Computed values

formula & space group & system & functional & remark & result & experiment \\
\hline
CoNi₅O₆ & P3̄m1 & under biaxial strain of -1.2% in the (0001) plane & PET-OMat-S (machine-learned potential) & - & strain energy per atom 2.541 meV atom⁻¹; half-trace of the in-plane stress tensor (compression negative) -3.596 GPa & - \\
Ba₂SnTiO₆ & Amm2 & [001] axis strained uniaxially by +1% & r2SCAN & - & strain energy per atom 0.848 meV atom⁻¹; tension-positive uniaxial stress 1.987 GPa & - \\
AlB₅N₆ & P6̄2m & at 1 GPa & PET-OMat-S+D3(BJ) (machine-learned potential) & - & volume 9.2 Å^3/atom & - \\
magnesium metagermanate & R32 & under biaxial strain of -0.8% in the (112̄0) plane & mBJ & - & calculated bandgap energy 5.03 eV & unstrained MgGeO3 (Pbca): optical gap = 5.68 eV (polycrystal, 295 K, diffuse reflectance) \\
CaCu5-type ThIr₅ & - & - & PBEsol & - & density 19.05 g/cm3; average distance from each atom to its closest neighbor 2.706 Å; lattice parameter a 5.272 Å; length of lattice vector c 4.321 Å; first-shell ⟨d⟩ at the Ir site 2.640 Å & a = 5.335, c = 4.286 Å (diffraction) \\
TiSi₃O₈ & R3m & [11̄00] axis strained uniaxially by -3% & PBEsol & - & lattice parameter a 5.279 Å; length of lattice vector c 27.13 Å; density 1.937 g/cm3; average distance from each atom to its closest neighbor 1.625 Å; shortest bond length from Ti to its first coordination sphere 1.757 Å; maximum first-shell Ti–neighbour separation r_max 1.816 Å & - \\
copper(I) tetrachloroaluminate & P2/m & uniaxially strained by +2.4% along [100], zero transverse strain & PBE+D4 & doubtful & harmonic mean of the directional hole effective masses 4.487 m_e & - \\
CaZnO₂ & R3m & - & PBEsol & - & harmonic mean of the directional hole effective masses 1.446 m_e; Hill-averaged shear modulus GH 16.03 GPa; polycrystalline Young's modulus (Hill) 45.64 GPa; elastic modulus C11 139.5 GPa; elastic modulus C12 80.08 GPa & - \\